Computed values

DFT-r2SCAN run on HgZn2S3 (#44) finished: E_f = -0.7 eV/atom
DFT (LDA) run on OsOBrCl (#15) finished: E_f = -1.1 eV/atom
DFT-HSE06 run on Ti8FeCo3In4 (#1) (remark: doubtful: it includes the strain energy of another functional's geometry) finished: E_f = -0.1 eV/atom
DFT (LDA) run on Ni4CuAl3 (#123) (remark: doubtful: it includes the strain energy of another functional's geometry) finished: E_f = -0.5 eV/atom
DFT (LDA) run on Na2CdSiS4 (#121) finished: E_f = -1.0 eV/atom
DFT-r2SCAN run on Hf5ZrC3O2 (#1) finished: E_f = -1.7 eV/atom
DFT-PBEsol run on Pb2O3 (#62) finished: E_f = -1.0 eV/atom [measured: Pb2O3 (P21/c): formation enthalpy = -491.7 kJ/mol (298 K)]
DFT-r2SCAN run on InGa2P2Sb (Cm) finished: E_f = -0.3 eV/atom
MACE-MPA-0 (machine-learned potential) run on Sr2AgPdNi7Au (#187) finished: E_f = -0.1 eV/atom
DFT-HSE06 run on RhCo5Ni2 (#59) (remark: doubtful: it includes the strain energy of another functional's geometry) finished: E_f = -0.1 eV/atom
vdW-DF3-opt2 run on Ca2PdAl3 (#194) (remark: doubtful: it includes the strain energy of another functional's geometry) finished: E_f = -0.6 eV/atom
DFT (LDA) run on Ca4N2ClI (R-3m) (remark: doubtful: it includes the strain energy of another functional's geometry) finished: E_f = -1.9 eV/atom
r²SCAN+rVV10 run on InSiS3 (#12), sheet, 1L nanosheet (remark: doubtful: it includes the strain energy of another functional's geometry) finished: E_f = -0.7 eV/atom
DFT-r2SCAN run on ordered FeTe0.25Se0.75S (#8) finished: E_f = -0.3 eV/atom
DFT-PBEsol run on Mo2Ga2C (#194) finished: E_f = -0.2 eV/atom
DFT-r2SCAN run on SrThCl6 (#148) (remark: doubtful: it includes the strain energy of another functional's geometry) finished: E_f = -2.6 eV/atom
revTPSS run on CdSe (#136) (remark: doubtful: it includes the strain energy of another functional's geometry) finished: E_f = -0.5 eV/atom [measured: CdSe (P63mc): formation enthalpy = -144.8 kJ/mol]
MACE-MPA-0 (machine-learned potential) run on RbPO3 (#14) finished: E_f = -2.4 eV/atom [measured: formation enthalpy = -1237 kJ/mol (298.15 K, National Bureau of Standards evaluation of decomposition pressures)]
r²SCAN+SOC run on AuAg (#51) finished: E_f = -0.1 eV/atom [measured: Ag0.5Au0.5 (alloy, Fm-3m): formation enthalpy = -0.95 kcal/mol (solid solution)]
DFT-PBEsol run on Ag3GeS4 (#31) finished: E_f = -0.2 eV/atom
SevenNet-l3i5 (machine-learned potential) run on LuCu2Si2 (#139) finished: E_f = -0.5 eV/atom
DFT-r2SCAN run on ZnCd5SnO8 (Immm) finished: E_f = -1.4 eV/atom
SCAN run on InRhF6 (#12) (remark: doubtful: it includes the strain energy of another functional's geometry) finished: E_f = -2.3 eV/atom
MS-PBEl run on Mg3Ir2Ag (P4/mmm) (remark: doubtful: it includes the strain energy of another functional's geometry) finished: E_f = -0.2 eV/atom
DFT-PBEsol run on SnTiS2Te2 (#44) finished: E_f = -0.6 eV/atom
DFT-r2SCAN run on BaOsF6 (#166) finished: E_f = -2.8 eV/atom
DFT-PBEsol run on andalusite-type Al2GeO5 finished: E_f = -2.6 eV/atom
DFT-r2SCAN run on ZrTi2Ni4Ge4 (Imm2) finished: E_f = -0.6 eV/atom
MACE-MPA-0 (machine-learned potential) run on Au3Cu (I4/mmm) finished: E_f = 0.0 eV/atom [measured: Au3Cu (phase not stated): formation enthalpy = -16.1 kJ/mol, or -0.0417 eV/atom (298 K)]
DFT-PBEsol run on ordered AgFeRh4Al1.5Ga0.5 (#139) finished: E_f = -0.4 eV/atom
DFT-r2SCAN run on Ga2GeBi (I-42d) finished: E_f = 0.1 eV/atom
DFT-HSE06 run on beta-cristobalite SiO2 (#122) finished: E_f = -3.0 eV/atom [measured: SiO2 (α-quartz): formation enthalpy = -910.7 kJ/mol (298 K, assessed for consistency with phase equilibria)]